1T-NiLi2O2
functional: r2SCAN
Debye sound velocity: 4.86 km/s
longitudinal sound velocity along the fastest direction: 8.05 km/s
minimum sound velocity over all directions: 3.99 km/s
polycrystalline specific acoustic impedance ρv_L: 31.6 MRayl
amorphous limit of the lattice thermal conductivity at 300 K from the Cahill model: 1.63 W m-1 K-1

Tl2NaPO4 (#11)
functional: r2SCAN
V/N: 16.4 Å^3/atom

TiAgF5 (#71)
functional: r2SCAN
high-frequency dielectric constant: 2.85
lowest optical phonon frequency at Γ: -23 cm^-1
highest zone-centre phonon wavenumber with the longitudinal-optical (LO) correction: 749 cm^-1
static birefringence Δn(0): 3.68

BaNiO3-type TiBaS3
functional: HSE06
theoretical minimum direct band gap: 0.18 eV
D_calc: 4.03 g/cm³
energy above the convex hull of competing phases: 14 meV per atom
experiment: band gap 0.35 eV (lowest absorption edge in polarised infrared transmission)